| crystal | symmetry | system | functional | remark | V/N [Å³/atom] | measured |
|---|---|---|---|---|---|---|
| BaCaBi$_2$O$_4$I$_2$ | Amm2, #38 | (001) plane strained biaxially by +2% | SevenNet-0 (machine-learned potential) | - | 25.0 | - |
| MoNi$_5$ | Cmmm, #65 | under 4 GPa pressure | DFT-PBEsol | - | 10.9 | - |
| HfRuIrAl | F$\bar{4}$3m, #216 | under uniaxial strain of -1% in the [111] direction | vdW-DF2 | - | 16.4 | - |
| GaAl3P3Sb | R3m | - | DFT-PBEsol | - | 22.3 | - |
| WCo$_2$ | Fd$\bar{3}$m, #227 | - | hybrid DFT (HSE06) | - | 12.5 | - |
| Al | Cmcm | - | r2SCAN+D3(BJ)-ATM | - | 17.0 | Al (Fm-3m): volume 16.60 Å³/atom (diffraction) |
| wurtzite gallium phosphide | P6$_3$mc, #186 | - | GFN1-xTB (tight binding) | - | 22.5 | GaP (F-43m): volume 20.24 Å³/atom (diffraction) |
| Ca2LaBiO6 | C2/m | - | DFT (r2SCAN) | - | 15.2 | - |
| AgScSnS$_4$ | Imma, #74 | - | PET-OMAD-S (machine-learned potential) | - | 21.6 | - |
| antiperovskite Sr$_3$PbO | - | - | SevenNet-l3i5 (machine-learned potential) | - | 28.5 | volume 27.32 Å³/atom (diffraction) |
| In$_2$GaAlSb$_4$ | R3m, #160 | - | hybrid DFT (HSE06) | - | 32.0 | - |
| RbLaO2 | R-3m | - | optB88-vdW | - | 19.8 | volume 19.82 Å³/atom (diffraction) |
| La2FeCoO6 | R-3 | - | SevenNet-l3i5 (machine-learned potential) | - | 12.1 | - |
| Ba$_2$STe | R3m, #160 | - | DFT (LDA) | - | 35.6 | - |
| MgNiAgIn | F-43m | - | hybrid DFT (HSE06) | - | 16.6 | - |
| B$_4$PAsSb$_2$ | Pmm2, #25 | under 12 GPa pressure | DFT (r2SCAN) | - | 14.1 | - |
| Nb$_5$Ni | Cmmm, #65 | - | MACE-MPA-0 (machine-learned potential) | - | 17.0 | Nb5Ni (Fd-3m): volume 16.44 Å³/atom (diffraction) |
| AgAuSn | F$\bar{4}$3m, #216 | - | DFT (r2SCAN) | - | 22.3 | - |
| MgScPt | P2$_1$/m, #11 | - | DFT (r2SCAN) | - | 18.6 | - |
| Li$_2$SiSSe$_2$ | Cmc2$_1$, #36 | - | PBEsol+D3 | - | 21.0 | - |
| Mg$_2$LaAs$_2$ | P$\bar{3}$m1, #164 | - | PET-OMat-S (machine-learned potential) | - | 24.4 | - |
| Mg$_2$In | P$\bar{6}$2m, #189 | - | PET-MAD-S 1.6 (machine-learned potential) | doubtful: it relaxed to a cell whose proportions differ from the given one's by over 8% | 22.3 | - |
| Sb$_4$Al$_3$PAs$_6$ | R3m, #160 | - | DFT (r2SCAN) | - | 30.3 | - |
| Mg$_5$PdSn | P4/mmm, #123 | - | DFT-PBEsol | - | 20.9 | - |